{"formula": "γ-indium(III) selenide", "sg": "P6_1, no. 169", "xc": "r2SCAN+rVV10", "bulk modulus B0 [GPa]": 28, "observed": "bulk modulus = 28.2 GPa (powder, synchrotron X-ray diffraction to 3 GPa)"}
{"formula": "Be8Si8BSb15", "sg": "C2, no. 5", "xc": "DFT (PBEsol)", "bulk modulus B0 [GPa]": 63}
{"formula": "LiNiNbO4", "sg": "P4_122, no. 91", "xc": "r2SCAN+U", "bulk modulus B0 [GPa]": 110}
{"formula": "RaTaSe3", "sg": "P6_3/mmc, no. 194", "xc": "r2SCAN+rVV10", "bulk modulus B0 [GPa]": 51}